Task: estimate the optB88-vdW result for KBaMo6S6 (P-6).
Answer: DOS near EF (about ±0.4 eV) 0.378 states/eV per atom

Task: estimate the PET-MAD-S 1.6 (machine-learned potential) result for F5Li (I4_1/amd).
Answer: lowest zone-center optical phonon frequency (negative if imaginary) -347.3 1/cm

Task: estimate the HSE06 result for Fe2Lu2O3Se2 (I4/mmm) (at the lattice parameters of Pr2Fe2O3Se2).
Answer: net magnetic moment μ 0.89 μB/atom

Task: estimate the LDA result for Mo2ReSSe5 (Cm).
Answer: DOS near EF (about ±0.2 eV) 0.542 states/eV per atom

Task: estimate the MACE-MPA-0 (machine-learned potential) result for CoCu3Nb4Ti4W4 (P-43m).
Answer: modulus of rigidity (Hill average) 60.17 GPa, VRH-averaged elastic modulus E 162.7 GPa, elastic stiffness constant C11 240.6 GPa, elastic stiffness constant C12 154.1 GPa, elastic stiffness constant C44 75.06 GPa and Poisson's ratio (Voigt–Reuss–Hill average) 0.352

Q: What does HSE06 give for Be2Cd3Se4Te (Imm2)?
A: The atomic volume is 24.5 Å³ per atom.

Q: What does GW (G₀W₀@r2SCAN) give for BeCd6Te7 (R3)?
A: The calculated direct gap Eg,dir is 1.962 eV.

Q: What does rVV10 give for C2H6N10O2 (P-1) (remark: doubtful: two programs disagree under rVV10)?
A: The electron effective mass is 4.29 mₑ.

Task: estimate the HSE06 result for CdMg2Se2Te (Cmc2_1).
Answer: calculated bandgap 2.77 eV

Q: What does M06-SX give for Ca3OTe2 (P-3m1)?
A: The calculated bandgap is 2.00 eV.

Q: What does r²SCAN give for Au3Co2Ti3 (P-62m) (at 2 GPa)?
A: The volume strain εV is -1.099 %.

Task: estimate the HSE06 result for β-tridymite O2Si (+3.6% [1-100]/[0001] shear strain).
Answer: calculated direct gap Eg,dir 7.172 eV, strain energy 3.367 meV atom⁻¹ and shear component of the stress tensor 1.775 GPa
Experimentally, unstrained O2Si (P42/mnm) has an optical gap of 8.75 eV (single crystal, 290 K, optical absorption threshold).

Q: What does GLLB-SC give for wolframite InO4Ta (biaxially strained by -0.5% in the (001) plane)?
A: The calculated bandgap is 6.32 eV.

Q: What does RPA@r2SCAN give for AlCdPS (R3m)?
A: The formation energy from the elements is -0.84 eV/atom.

Q: What does r2SCAN+rVV10 give for Ni3Si (Fm-3m) (at the lattice parameters of Fe3Si)?
A: The DOS near EF (about ±0.2 eV) is 0.687 states/eV per atom, the avg. Fermi velocity vF is 4.478 10⁵ m/s and the largest local spin magnetic moment μ_spin is 0.000 μB.

Task: estimate the r2SCAN0 result for AgSeTeY (R-3m).
Answer: calculated bandgap 3.25 eV

Task: estimate the r2SCAN+rVV10 result for Pb3Cd2S5 (R3m).
Answer: formation energy from the elements -0.71 eV/atom

Task: estimate the CHGNet 0.3.0 (machine-learned potential) result for H8Co3P2O12 (P21/c).
Answer: B0 17 GPa

Q: What does r2SCAN+D3(BJ) give for O2Se (Aea2)?
A: The calculated bandgap is 1.58 eV.

Q: What does evGW0@r2SCAN give for ZnGeP2 (Aem2)?
A: The calculated direct gap Eg,dir is 1.100 eV.
In the lab, ZnGeP2 (chalcopyrite, I-42d) shows a smallest direct gap of 2.37 eV (298 K).

Task: estimate the r2SCAN+D3(BJ) result for C2H4S2 (Pna2_1) (at 3 GPa).
Answer: atomic volume 11.2 Å³ per atom

Task: estimate the HSE12s result for GeMn2W (P4/mmm).
Answer: DOS near EF (about ±0.2 eV) 0.156 states/eV per atom and avg. Fermi velocity vF 5.879 10⁵ m/s

Task: estimate the SCAN+rVV10 result for MoSe4Ti (Cmm2).
Answer: DOS near EF (about ±0.2 eV) 0.523 states/eV per atom

Task: estimate the HSE06 result for Cu7Rh (Fm-3m).
Answer: B0 144 GPa